DFT results

According to r²SCAN+rVV10 with HSE06 band edges, 1L-PtSTe/1L-ZrNCl (remark: unreliable, as it has next to no gap; this method failed a lab check: barrier for holes) has a valence band offset ΔEv (positive if lower in the top layer) of -2.32 eV.

At the r²SCAN+rVV10 level, face-centered cubic Pt(100) grown on cubic Sc2O3(100), lattice match 3 shows a shortest interatomic distance across the interface of 2.02 angstrom and a dipole potential step across the interface of 0.920 eV.

At the r²SCAN+rVV10 with HSE06 band edges level, the CaF2-type NiSi2(111)/orthorhombic Ta3I7(001) interface (remark: this method failed a lab check: a barrier's change between two metals on one substrate) shows a Schottky barrier to the conduction band of 0.341 eV and a Schottky barrier to the valence band of 0.902 eV.

According to r²SCAN+rVV10, Ga4GeSb2Se [No. 121] has a total magnetic moment per atom of 0.0 μB/atom.

According to r²SCAN+rVV10, orthorhombic Ir2Si(010) grown on cubic GaSb(110) has a shortest interatomic distance across the interface of 2.44 angstrom and a dipole potential step across the interface of 1.08 eV.

At the DFT-HSE06 level, Ruddlesden–Popper Ba3Sn2O7 shows a smallest HSE06 direct gap between the first and second conduction bands near the band edge (up to 5 eV) of 1.88 eV.

At the r²SCAN+rVV10 with HSE06 band edges level, monolayer PdSe2 on TaSe2 (remark: this method failed a lab check: a barrier's change between two contacts, against spectra) shows a Schottky barrier to the conduction band of 1.67 eV and a Schottky barrier to the valence band of 0.571 eV.

According to r²SCAN+rVV10, 1L-LaOBr/1L-arsenene has an adhesion energy of 10.2 meV/Å^2, a vertical distance between the layers of 3.63 angstrom and an interlayer dipole step of -0.101 eV.

At the DFT-r2SCAN level, NbSn2 [Fddd] shows a work of adhesion to the (001) face of MgO calculated with the r²SCAN meta-GGA of 0.29 J/m^2.

According to r²SCAN+rVV10, tetragonal Ba4As2O(001) grown on B3 AlSb(110) has an ideal work of separation of 0.673 J/m^2, a shortest interatomic distance across the interface of 2.32 angstrom and a dipole potential step across the interface of -2.00 eV.

According to r²SCAN+rVV10 with HSE06 band edges, the orthorhombic Ni2Si(001)/orthorhombic SrCaSn(100) interface (remark: this method failed a lab check: a barrier's change between two metals on one substrate) has a Schottky barrier to the conduction band of 0.211 eV and a Schottky barrier to the valence band of 0.408 eV.

At the r²SCAN+rVV10 level, face-centered cubic Au(111) grown on chalcopyrite AgInTe2(110), lattice match 2 shows a shortest interatomic distance across the interface of 2.69 angstrom and a dipole potential step across the interface of 0.630 eV.

According to r²SCAN+rVV10, tetragonal YSi2(001) grown on monoclinic Pb2O3(10-1) (remark: this method failed a lab check: work of separation) has an ideal work of separation of 3.51 J/m^2.

According to r²SCAN+rVV10 with HSE06 band edges, P-3m1 BaMg2P2(0001) on Fd-3m Si(111) has a valence band offset ΔEv (positive if lower in the substrate) of -0.895 eV and a conduction band offset ΔEc (positive if lower in the substrate) of -0.254 eV.

According to r²SCAN+rVV10 with HSE06 band edges, Cmcm ZrSi2(010) on F-43m BAs(110) (remark: this method failed a lab check: a barrier's change between two metals on one substrate) has a Schottky barrier to the conduction band of 1.55 eV and a Schottky barrier to the valence band of 0.200 eV.

According to DFT-HSE06, ZnTiN2 [No. 156] has a calculated energy band gap of 2.1 eV.

According to r²SCAN+rVV10, P42/mnm MgH2(110) on F-43m InP(110) has an ideal work of separation of 0.474 J/m^2, a shortest interatomic distance across the interface of 1.44 angstrom and a dipole potential step across the interface of -0.539 eV.

At the r²SCAN+rVV10 level, the (100) chalcopyrite BeSiAs2 surface [No. 122] shows a surface formation energy of 1.3 J/m^2.

According to r²SCAN with HSE06 band edges, the Sr/GaP(100) interface (remark: this method failed a lab check: a barrier's change between two contacts on one III–V crystal; this method failed a lab check: a barrier's change between two nitrides or other such compounds on Si or Ge) has a Schottky barrier to the conduction band of 1.34 eV and a Schottky barrier to the valence band of 0.897 eV.

At the r²SCAN+rVV10 with HSE06 band edges level, Pm-3m CsPbCl3(110) on Pnma CsPbBr3(010) shows a valence band offset ΔEv (positive if lower in the substrate) of 0.206 eV and a conduction band offset ΔEc (positive if lower in the substrate) of 0.0908 eV.

At the r²SCAN+rVV10 with HSE06 band edges level, C54 RuAl2(111) grown on orthorhombic LiC(101) shows a valence band offset ΔEv (positive if lower in the substrate) of 4.23 eV and a conduction band offset ΔEc (positive if lower in the substrate) of 0.180 eV.

At the r²SCAN+rVV10 level, cubic LaSb(100) grown on cubic BaS(100) shows a shortest interatomic distance across the interface of 3.11 angstrom and a dipole potential step across the interface of 1.48 eV.

When ZnO (P63mc) is measured, the volume is 11.90 Å³/atom (293 K, diffraction). At the DFT-r2SCAN level, zincite (ZnO) shows a volume per atom of 12 A^3/atom.

According to r²SCAN with HSE06 band edges, a film of CrPt on a-ZrO2 (remark: a learned potential made the glass; doubtful) has a Schottky barrier to the valence band of 3.50 eV.

According to r²SCAN+rVV10 with HSE06 band edges, spinel ZnRh2O4(110) grown on cubic BaF2(110) has a valence band offset ΔEv (positive if lower in the substrate) of 4.10 eV and a conduction band offset ΔEc (positive if lower in the substrate) of -1.80 eV.

At the r²SCAN+rVV10 with HSE06 band edges level, 1L-TeO2/1L-SnSe2 shows a conduction band offset ΔEc (positive if lower in the bottom layer) of 2.08 eV.

According to r²SCAN+rVV10 with HSE06 band edges, R3c LiNbO3(11-20) on P42/mnm TiO2(100) has a valence band offset ΔEv (positive if lower in the substrate) of -1.04 eV and a conduction band offset ΔEc (positive if lower in the substrate) of 0.620 eV.

At the r²SCAN+rVV10 level, orthorhombic TiSi(210) grown on orthorhombic Si2N2O(110) shows a shortest interatomic distance across the interface of 1.98 angstrom and a dipole potential step across the interface of -0.461 eV.

According to r²SCAN+rVV10 with HSE06 band edges, Aea2 Si2CN4(100) on F-43m AlSb(110) has a valence band offset ΔEv (positive if lower in the substrate) of -2.21 eV and a conduction band offset ΔEc (positive if lower in the substrate) of 2.01 eV.

At the r²SCAN+rVV10 level, orthorhombic YGe3(010) grown on cubic BP(110), lattice match 2 (remark: this method failed a lab check: work of separation) shows an ideal work of separation of 1.97 J/m^2.

According to r²SCAN+rVV10, cubic MgAg(100) grown on cubic PbSe(100) (remark: this method failed a lab check: work of separation) has an ideal work of separation of 0.929 J/m^2.

At the r²SCAN+rVV10 with HSE06 band edges level, cubic CdSe(100) grown on monoclinic Ga2O3(100) shows a valence band offset ΔEv (positive if lower in the substrate) of 2.40 eV and a conduction band offset ΔEc (positive if lower in the substrate) of -0.376 eV.